{"compound": "vacancy-ordered double perovskite cesium hexachlorotitanate", "system": "at 4.5 gigapascals", "observed": "Cs2TiCl6 (Fm-3m) at ambient pressure: volume 29.64 Å³/atom (diffraction)", "method": "PET-OMat-S+D3(BJ) (machine-learned potential)", "average volume per atom [Å³ per atom]": 24.7}
{"compound": "TiSiO₄ (titanium orthosilicate)", "space_group": "P3̄m1", "method": "MACE-MPA-0 (machine-learned potential)", "minimum optical phonon frequency ω_min at the Γ point (imaginary modes negative) [cm-1]": -188.4}
{"compound": "BaCuHfO₄", "space_group": "I4mm", "system": "at 8 gigapascals", "method": "DFT (PBEsol)", "remark": "doubtful", "DOS within ~0.2 eV of E_F [states/eV per atom]": 0.100}
{"compound": "Sb₂Se₃ (antimony selenide)", "space_group": "Pnma", "system": "uniaxial [001] strain of -1.5%, laterally clamped", "method": "PBE+D3(BJ)", "m_h* (harmonic average over directions) [mₑ]": 0.381, "elastic strain energy [meV atom⁻¹]": 1.249, "uniaxial stress (+ tensile, − compressive) [GPa]": -0.978}
{"compound": "fluorite-type cobalt disilicide", "space_group": "Fm3̄m", "system": "at 15 gigapascals", "method": "DFT (LDA)", "DOS within ~0.2 eV of E_F [states/eV per atom]": 0.308, "mean carrier speed at the Fermi energy [10⁵ m/s]": 7.975}
{"compound": "galena (lead sulfide)", "observed": "volume 25.98 Å³/atom (200 K, diffraction)", "method": "DFT (LDA)", "average volume per atom [Å³ per atom]": 25.1}
{"compound": "InBN₂", "space_group": "P6̄m2", "method": "vdW-DF-cx", "DOS within ~0.2 eV of E_F [states/eV per atom]": 0.110}
{"compound": "B1 terbium arsenide", "system": "-1.5% equibiaxial strain in (001)", "method": "SevenNet-0 (machine-learned potential)", "elastic strain energy [meV atom⁻¹]": 6.010, "mean in-plane stress (negative in compression) [GPa]": -2.673}